## half-Heusler LiCdAs, (110) slab, 8.9 Å film
DFT (PBE) results
ionization energy: 4.22 eV

## IrTe2, (100) film, about 10 Å thick
DFT (PBEsol) results
density of states within about 0.2 eV of the Fermi level: 0.520 states/eV per atom

## WVS4 (#59)
optB88-vdW results
formation energy: -1.11 eV/atom

## TiNbInC (#187), B(C), 1 in 8
DFT (PBE) results
lattice constant a: 3.156 Å
lattice constant c: 14.47 Å
mean distance from the doped site to its 6 nearest neighbours: 2.204 Å
change in volume per atom: 0.778 %

## InAlB2Sb4 (#8), (010) slab, 10.1 Å film
PBE+D3(BJ) results
ionization energy: 4.49 eV

## W4BO (#119), (100) slab, 4.4 Å film
DFT-LDA results
density of states within about 0.2 eV of the Fermi level: 0.639 states/eV per atom

## Ta3Ge5Si (#5), V(Ta)⁰ (next to 9 Ge and 1 Si), 27-atom cell
DFT-LDA results
density of states within about 0.4 eV of the Fermi level: 0.339 states/eV per atom

## PbSn4Se5 (#139), (110) slab, 6.0 Å film
r2SCAN+rVV10 results
ionization energy: 4.04 eV

## titanium diantimonide (#140), (101) slab, 4.3 Å film
r2SCAN+SOC results
remark: doubtful: it includes the strain energy of another functional's geometry
surface energy: 0.87 J/m2

## LiGe2N3 (#36), Sb(Ge), 1 in 12
DFT (r2SCAN) results
net spin moment of the cell: 1 μB
largest spin moment on one atom: 0.237 μB

## copper iron selenide (#156), (11-20) slab, 5.9 Å film
DFT (PBE) results
mean distance to the nearest neighbour: 2.340 Å
distance between the film's outermost nuclei: 4.556 Å
shortest distance between two atoms: 2.323 Å

## Li4Zn4AsP3 (#215)
DFT (r2SCAN) results
mean electronic relative permittivity: 9.080
long-wavelength refractive index (mean over directions): 3.013
birefringence (extraordinary less ordinary index): 0.000

## HfZrSe4, sheet
DFT (r2SCAN) results
ionization energy: 5.98 eV

## 2H-WS2 (P63/mmc), sheet, 1 layer
DFT-LDA results
cleavage energy: 0.21 J/m2

## Mg4TeSe3 (R3m), (11-20) surface, 10.8 Å film
DFT (PBEsol) results
ionization energy: 5.70 eV

## MgZn2O3 (Imm2), (010) surface, 19.6 Å film
DFT (PBE) results
surface energy: 0.92 J/m2

## PbGeSSe (#31), (100) slab, 8.1 Å film
DFT (PBEsol) results
ionization energy: 4.65 eV

## Ta2AsP (#44), (010) slab, 3.4 Å film
DFT (r2SCAN) results
electron affinity: 4.81 eV

## NiFe (R-3m), (11-20) surface, 4.9 Å film
DFT (PBEsol) results
density of states within about 0.2 eV of the Fermi level: 1.052 states/eV per atom
spin polarisation near the Fermi level: -63.53 %
largest spin moment on one atom: 2.922 μB

## WC-type vanadium nitride (#187)
revPBE results
remark: doubtful
density of states within about 0.2 eV of the Fermi level: 0.151 states/eV per atom

## Mo3S5Se (#8), 2D form, 2 layers
PBE+D3(BJ) results
remark: doubtful
electron affinity: 4.35 eV

## α-silver(II) fluoride
PBE+D3(BJ) results
lattice constant a: 5.260 Å
lattice constant b: 5.678 Å
lattice constant c: 5.798 Å
density: 5.596 g/cm³
mean distance to the nearest neighbour: 2.112 Å
mean spacing of the layers: 2.899 Å
measured: a = 5.101, b = 5.568, c = 5.831 Å (diffraction, on the paper's own axes), density = 5.942 g/cm³ (293 K)

## In4SbAs3 (P-43m)
PET-OMAD-S (machine-learned potential) results
volume: 29.8 Å³/atom

## YAl2N3 (#47)
DFT (PBE) results
formation energy: -1.04 eV/atom

## Ca2NI (R-3m), (11-20) surface, 3.8 Å film
DFT (PBEsol) results
electron affinity: 1.95 eV

## HfNiSi (#119), Ge(Si), under -0.75% of biaxial strain in the (001) plane (on the ordered crystal's own axes), 1 in 8
DFT (PBE) results
calculated widest gap near the Fermi level: 0.634 eV
calculated gap between filled and empty levels: 0.634 eV

## C16 Al2Cu, (100) slab, 9.0 Å film
EAM (force field) results
surface energy: 1.31 J/m2

## PtNiCu2 (#25)
EAM (force field) results
shear modulus (Hill average): 57.37 GPa
Young's modulus (Hill average): 154.7 GPa
Poisson's ratio (Hill average): 0.349
longitudinal speed of sound in a polycrystal: 4.286 km/s
transverse speed of sound in a polycrystal: 2.066 km/s
elastic Debye temperature: 304.0 K

## Ti2SeS (Imm2)
DFT (r2SCAN) results
remark: doubtful: the average over energy may be far from the value at the Fermi level itself, and can even change the other way
density of states within about 0.4 eV of the Fermi level: 0.298 states/eV per atom

## La3Sn7 (Cmmm), (100) surface, 9.1 Å film
DFT-LDA results
remark: doubtful
density of states within about 0.2 eV of the Fermi level: 0.529 states/eV per atom

## AgCuAl2, film with its surfaces parallel to the (110) planes, about 8 Å thick
DFT (PBEsol) results
density of states within about 0.2 eV of the Fermi level: 0.372 states/eV per atom

## alpha-magnesium hydride (#136), (100) slab, 11.2 Å film
r2SCAN+D3(BJ)-ATM results
ionization energy: 6.36 eV